Calculated properties

formula; symmetry; case; method; remark; result; measured
tetragonal vanadium oxyphosphate; P4/nmm, No. 129; initial space group P4/nmm; PBEsol; -; volume 12.0 Å³/atom; VPO5 (Pnma): volume 11.87 Å³/atom (diffraction)
tetragonal Cs2HfBr5I; I4mm, No. 107; -; HSE06; -; "computed smallest direct gap 3.921 eV; hole mass (harmonic mean over directions) 1.036 m_e"; -
tetragonal LaMn2Si2C; P4/mmm, No. 123; magnetic ordering: ferromagnetic; TM; -; "density of states within about 0.4 eV of the Fermi level 0.607 states/eV per atom; spin polarisation near the Fermi level -11.85 %; largest spin moment on one atom 0.567 μB"; -
tetragonal ordered Sn0.5Si6.5Pb; P-42m, No. 111; -2.4% biaxial strain parallel to (001); r2SCAN; -; strain normal to the (001) plane 1.861 %; -
tetragonal iron hemiboride; I4/mcm, No. 140; -; PBEsol+SOC; -; net magnetic moment 1.09 μB/atom; saturation moment per atom 1.27 μB (extrapolated to 0 K)
tetragonal Hf5Zn3; P4/mmm, No. 123; -2% biaxial strain parallel to (001); r2SCAN; -; "lattice constant a 3.164 Å; lattice constant c 14.99 Å; density 12.05 g/cm³; mean distance to the nearest neighbour 2.872 Å; shortest distance from Zn to its first shell of neighbours 2.846 Å; longest distance from Zn to its first shell of neighbours 3.164 Å"; -
trigonal CoAu4Cu3; P3m1, No. 156; -; mTASK; -; "density of states within about 0.2 eV of the Fermi level 0.369 states/eV per atom; spin polarisation near the Fermi level -31.54 %; largest spin moment on one atom 2.158 μB"; -
cubic Ta6WSi; Pm-3, No. 200; -; HSEsol; -; computed band gap 0.00 eV; -
Hg4STe3; P3m1; -; GAM; -; computed band gap 0.00 eV; -
trigonal Sr6IrO; P-31m, No. 162; ε = +1.6% along [0001], all other strain components zero; PBEsol; -; "density of states within about 0.2 eV of the Fermi level 0.665 states/eV per atom; energy relative to the unstrained cell 1.820 meV/atom; uniaxial stress, positive in tension 0.942 GPa"; -
Rh4Sb4SeS3; R3; +1.5% biaxial strain in the (0001) plane; HSE06; -; strain normal to the (0001) plane -1.111 %; -
monoclinic C4H9N; P2_1/c, No. 14; [100], [010] shear strain component = +4.5%; CAM-B3LYP; doubtful: the cell may not be fully relaxed; computed band gap 8.68 eV; -
trigonal Nb2Ti3Mo4; P-3m1, No. 164; -; HISS; -; volume 16.2 Å³/atom; -
NbW7; P4/mmm; +2.4% uniaxial strain along [110]; r2SCAN; -; mean transverse strain -0.611 %; -
Tl4SiGeS10; P1; on the lattice of In4SiGeS10; PBEsol; -; mean electron effective mass 0.21 m_e; -
hexagonal ordered Ba0.5Sr0.5RuO3; P6_3/mmc, No. 194; -; PET-OMAD-S (machine-learned potential); -; volume 12.8 Å³/atom; -
antiperovskite Sc3TlC; -; -; PET-OMat-S (machine-learned potential); -; formation energy -0.65 eV/atom; -
AgCu8; C2/m; -; PBEsol; -; volume 12.0 Å³/atom; -
monoclinic SrFeAl2; P2_1/m, No. 11; -; PET-OMat-S (machine-learned potential); -; formation energy -0.10 eV/atom; -
Hf2TaVCr8; P-4m2; -; r2SCAN; -; volume 13.8 Å³/atom; -
monoclinic LiBi4Sb3O14; C2/c, No. 15; -; r2SCAN; -; mean electron effective mass 0.61 m_e; -
hexagonal La2Te2HF; P-6m2, No. 187; -; BLYP; -; elastic Debye temperature 265.4 K; -
PbBiPO6; P312; -; PBEsol; -; elastic Debye temperature 332.2 K; -
tetragonal PoCl2; P4/mmm, No. 123; initial space group P4/mmm; PET-MAD-S 1.6 (machine-learned potential); -; formation energy -0.30 eV/atom; -